Calculated properties

Task: estimate the GGA-PBEsol result for tetragonal PbZn$_{4}$Se$_{5}$ (I4/mmm, No. 139).
Answer: average DOS within approximately ±0.2 eV of the Fermi level 0.178 states/eV per atom

Q: What does GGA-PBEsol give for cubic Ta$_{8}$V$_{3}$CrIr$_{4}$ (Pm$\bar{3}$m, No. 221)?
A: The average DOS within approximately ±0.4 eV of the Fermi level is 0.663 states/eV per atom.

Task: estimate the r²SCAN result for triclinic Zn$_{4}$HgSeTe$_{4}$ (P1, No. 1) ((001) plane strained biaxially by +2.4%, remaining dimensions unchanged).
Answer: hole effective mass (harmonic mean over directions) 0.181 m0, strain energy 10.84 meV/atom and avg. in-plane stress (+ = tension) 2.488 GPa

Q: What does revTPSS give for orthorhombic Ta$_{3}$Rh$_{5}$ (Cmmm, No. 65) ((010) in-plane biaxial strain of +2.4%)?
A: The average DOS within approximately ±0.2 eV of the Fermi level is 0.851 states/eV per atom.

Q: What does r²SCAN give for tetragonal LiHg$_{2}$InSe$_{2}$S$_{2}$ (P$\bar{4}$, No. 81) ((001) in-plane biaxial strain of +1%)?
A: The lattice strain perpendicular to the (001) planes is -1.393 %.

Task: estimate the MACE-MPA-0 (machine-learned potential) result for trigonal Co$_{2}$Cu (P$\bar{3}$m1, No. 164).
Answer: E$_{f}$ 0.07 eV per atom

Measurements on S (Pnnm) find a = 4.725, b = 9.104, c = 14.532 Å (diffraction, on the paper's own axes). Measurements on unstrained S (cyclododecasulfur (S12), orthorhombic, Pnnm) find a density of 2.04 g/cm³ (single crystal).
Task: estimate the r²SCAN+D3(BJ) result for S (Pnnm) (+1.6% biaxial strain in the (010) plane).
Answer: lattice parameter a 4.702 angstrom, cell parameter along the b axis 9.062 angstrom, c lattice constant 14.76 angstrom, mass per unit volume 2.031 g/cm^3, mean NN distance 2.050 angstrom and smallest first-neighbour distance of sulfur 2.049 angstrom

Q: What does PET-OMat-S (machine-learned potential) give for tetragonal NaBaCdBi (P4/nmm, No. 129)?
A: The min. optical phonon freq. at Γ (imag. as negative) is 15.07 1/cm.

Task: estimate the HSE06 result for cubic CSe$_{2}$ (Pa$\bar{3}$, No. 205).
Answer: calculated minimum direct band gap 3.256 eV

Task: estimate the HSE06 result for LiHfPd2 (Fm-3m).
Answer: average DOS within approximately ±0.2 eV of the Fermi level 0.535 states/eV per atom, average Fermi velocity 6.693 10⁵ m/s, Voigt–Reuss–Hill shear modulus 12.63 GPa, Young's modulus E in the Hill approximation 36.63 GPa, elastic stiffness constant C$_{11}$ 126.7 GPa and elastic stiffness constant C$_{12}$ 119.3 GPa

Q: What does LDA give for ZrHg2Sb (I-4m2) (remark: doubtful: it includes the strain energy of another functional's geometry)?
A: The E$_{f}$ is -0.25 eV per atom.

Task: estimate the HSE06 result for TaNbInC (P-3m1).
Answer: bulk modulus B 184 GPa